First-principles data

tetragonal zirconium oxysulfide [P4/nmm, #129] by PBEsol → cell volume per atom 13.4 Å³ per atom; vs observed: ZrOS (P213): volume = 15.40 Å³/atom (diffraction)
zinc-blende CuCl [F-43m] by LDA → compression modulus 81 GPa; vs observed: bulk modulus = 39.3 GPa (sphalerite)
SnSiGe2O8 [P2/m] by rigid-ion Morse (force field) (remark: without LO-TO splitting) → highest optical phonon frequency at Γ 957 cm⁻¹
As4Se4BrClI2, sheet by PBE → IP 5.31 eV
PdPtS2Se2, atomically thin sheet by PBEsol+SOC → calculated E_g 1.22 eV
AlIn5Sb6 [P-4m2, #115] by PET-MAD-S 1.6 (machine-learned potential) → cell volume per atom 34.0 Å³ per atom
YNbO4 [P-4m2] by PBE → E_f -2.95 eV atom⁻¹
CsCl-type RuTi, biaxially strained by -2.4% in the (001) plane, cell otherwise fixed by PBEsol → mean density of states in a window of roughly ±0.2 eV centred on E_F 0.257 states/eV per atom, mean Fermi speed 7.358 10⁵ m/s
Al6Cu2Ru [Cmmm, #65] by PBE (remark: doubtful: it includes the strain energy of another functional's geometry) → E_f -0.23 eV atom⁻¹
ReS2Se2V, atomically thin sheet, lattice fixed to that of MoReS2Se2 by PBEsol (remark: doubtful) → IP 5.74 eV
PbSZr [P4/nmm, #129] by optB88-vdW (remark: doubtful) → density of states at the Fermi energy 0.371 states/eV per atom
K4O7Rb2V2 [Pc, #7] by PBE+U → total magnetic moment per atom 0.00 Bohr magnetons per atom